Calculated properties

formula; space group; system; method; result; experiment
Os1 Sc6 Te2; P-62m; substitutional P on the Te site, 1/6 substitution; r2SCAN; "a 7.616 Å; c-axis lattice parameter 3.913 Å; average distance from the dopant site to its 9 nearest neighbors 2.871 Å; relative change in volume per atom -1.702 %"; -
Zr2Ti3CrN6; C2/m; -; PBEsol; "a 15.73 Å; lattice constant b 3.066 Å; c-axis lattice parameter 5.248 Å"; -
Au3 Ni2 Ti3; P-62m; -; r2SCAN; "a 6.777 Å; c-axis lattice parameter 3.054 Å"; -
orthorhombic La2CoO4; -; substitutional N on the O site (6-fold site), 1/16 substitution; r2SCAN; "a 5.379 Å; lattice constant b 12.83 Å; c-axis lattice parameter 5.458 Å; average distance from the dopant site to its 2 nearest neighbors 1.811 Å; relative change in volume per atom -1.463 %"; -
UNCl; P4/nmm; Se substituting for Cl, 12.5% Se; PBEsol; "a 3.812 Å; c-axis lattice parameter 6.925 Å; average distance from the dopant site to its 13 nearest neighbors 3.174 Å; relative change in volume per atom -0.769 %"; -
Ni1 Pd3 Si4; Pm; -; r2SCAN; "a 5.496 Å; lattice constant b 3.416 Å; c-axis lattice parameter 5.995 Å"; -
Al1 Ga2 Sb3; Pmm2; substitutional Mg on the Ga site (site 2 of 3), 12.5% Mg doping; r2SCAN; "a 4.362 Å; lattice constant b 13.01 Å; c-axis lattice parameter 6.219 Å; average distance from the dopant site to its 4 nearest neighbors 2.753 Å; relative change in volume per atom 1.246 %"; -
Ru4 Sc1 Sn3; I4/mmm; substitutional As on the Sn site (site 2 of 2), 1/12 substitution; r2SCAN; "a 4.500 Å; c-axis lattice parameter 12.71 Å; average distance from the dopant site to its 8 nearest neighbors 2.651 Å; relative change in volume per atom -0.923 %"; -
Fe1 Mg4 Rh5; P4/mmm; -; r2SCAN; "a 3.065 Å; c-axis lattice parameter 15.39 Å; ρ 7.669 g/cm3; ⟨dNN⟩ 2.640 Å; closest atom–atom distance 2.590 Å"; -
La1 Si4 Y3; Cm; -; r2SCAN; "a 8.769 Å; lattice constant b 12.85 Å; c-axis lattice parameter 6.839 Å; ρ 4.710 g/cm3; ⟨dNN⟩ 2.735 Å; cell angle beta (conventional cell) 108.5 degrees"; -
MoNi14Ga; P4/mmm; -; r2SCAN; "a 4.990 Å; c-axis lattice parameter 7.018 Å"; -
Mn1 Se4 Y2; Fd-3m; -; r2SCAN; a 11.58 Å; -
Bi1 Pd6 Zr1; P4/mmm; substitutional Cd on the Bi site, 1/4 substitution; r2SCAN; "a 4.031 Å; c-axis lattice parameter 8.090 Å; average distance from the dopant site to its 12 nearest neighbors 2.866 Å; relative change in volume per atom -1.245 %"; -
Mo2 S5 Se3 Ta2; P3m1; -; r2SCAN+D3(BJ); "a 3.296 Å; c-axis lattice parameter 25.05 Å"; -
Au1 Nb6 Ni1; Pm-3; substitutional Co on the Ni site, 1/4 substitution; r2SCAN; "a 5.146 Å; average distance from the dopant site to its 12 nearest neighbors 2.857 Å; relative change in volume per atom -0.088 %"; -
As6 P9 S3 Sc16 Zr2; P1; well-separated dopants; r2SCAN; "a 8.464 Å; lattice constant b 10.00 Å; c-axis lattice parameter 10.01 Å; shortest Zr–Zr distance 6.532 Å"; -
Al2 As1 Sb1; I-42d; substitutional Pb on the Al site, 1/20 substitution; r2SCAN; "a 5.963 Å; c-axis lattice parameter 11.90 Å; average distance from the dopant site to its 4 nearest neighbors 2.865 Å; relative change in volume per atom 1.877 %"; -
Co3 Ni5 Ru2; P3m1; substitutional Pt on the Ni site (site 4 of 5), 20% Pt doping; PBEsol; "a 2.583 Å; c-axis lattice parameter 20.29 Å; average distance from the dopant site to its 12 nearest neighbors 2.643 Å; relative change in volume per atom 4.913 %"; -
delafossite CuInO2; R-3m; substitutional Pd on the In site, 1/7 substitution; r2SCAN; "a 3.295 Å; c-axis lattice parameter 17.35 Å; average distance from the dopant site to its 6 nearest neighbors 2.160 Å; relative change in volume per atom -1.164 %"; -
C1 Ga2 V3; P4132; substitutional In on the Ga site, 1/8 substitution; r2SCAN; "a 6.649 Å; average distance from the dopant site to its 12 nearest neighbors 2.749 Å; relative change in volume per atom 2.067 %"; -
rocksalt SnTe; Fm-3m; substitutional Ru on the Sn site, 1/16 substitution; r2SCAN; "a 6.324 Å; average distance from the dopant site to its 6 nearest neighbors 2.786 Å; relative change in volume per atom -2.196 %"; -
P4 Re3; P-1; substitutional Fe on the Re site (11-fold site), 1/15 substitution; r2SCAN; "a 3.022 Å; lattice constant b 6.023 Å; c-axis lattice parameter 6.249 Å; average distance from the dopant site to its 11 nearest neighbors 2.628 Å; relative change in volume per atom -1.115 %"; -
As2 Bi1 Sc4; P21/m; -; r2SCAN; "a 3.961 Å; lattice constant b 12.90 Å; c-axis lattice parameter 6.635 Å"; -
Hg1 Mg3 Se4; Pmn21; -; r2SCAN; "a 8.499 Å; lattice constant b 7.361 Å; c-axis lattice parameter 6.922 Å"; -
SrZn2P2; P-3m1; -; r2SCAN; "a 4.079 Å; c-axis lattice parameter 7.106 Å"; a = 4.1 Å (powder, Guinier X-ray diffraction)
karrooite (MgTi2O5); Cmcm; substitutional Zn on the Ti site, 1/12 substitution; HSE06; "a 3.730 Å; lattice constant b 9.735 Å; c-axis lattice parameter 10.00 Å; average distance from the dopant site to its 6 nearest neighbors 2.050 Å; relative change in volume per atom 0.734 %"; -
Cu6 Ta7; R-3m; substitutional Zr on the Ta site (12-fold site), 1/28 substitution; r2SCAN; "a 4.967 Å; c-axis lattice parameter 27.32 Å; average distance from the dopant site to its 12 nearest neighbors 2.776 Å; relative change in volume per atom 0.472 %"; -
Mo1 Rh2 Ti3; P4/mmm; substitutional Mn on the Ti site (8-fold site), 1/12 substitution; PBEsol; "a 3.085 Å; c-axis lattice parameter 9.210 Å; average distance from the dopant site to its 8 nearest neighbors 2.658 Å; relative change in volume per atom -0.683 %"; -
B2 Pd13; P-1; -; r2SCAN; "a 4.899 Å; lattice constant b 6.302 Å; c-axis lattice parameter 7.593 Å"; -
Pb3Sn2Se2Te3; R3m; -; r2SCAN; "a 4.474 Å; c-axis lattice parameter 54.76 Å"; -
Nb1 Pd1 Si1; Pnma; -; r2SCAN; "a 6.466 Å; lattice constant b 3.750 Å; c-axis lattice parameter 7.459 Å; ρ 8.352 g/cm3; ⟨dNN⟩ 2.509 Å; mean Si–neighbor distance (9 nearest neighbors) 2.596 Å"; a = 6.43, b = 3.767, c = 7.444 Å (Guinier powder X-ray diffraction, on the paper's own axes)
A15 Nb3Si; Pm-3n; substitutional Ca on the Nb site, 1/24 substitution; r2SCAN; "a 5.129 Å; average distance from the dopant site to its 14 nearest neighbors 3.070 Å; relative change in volume per atom 1.836 %"; -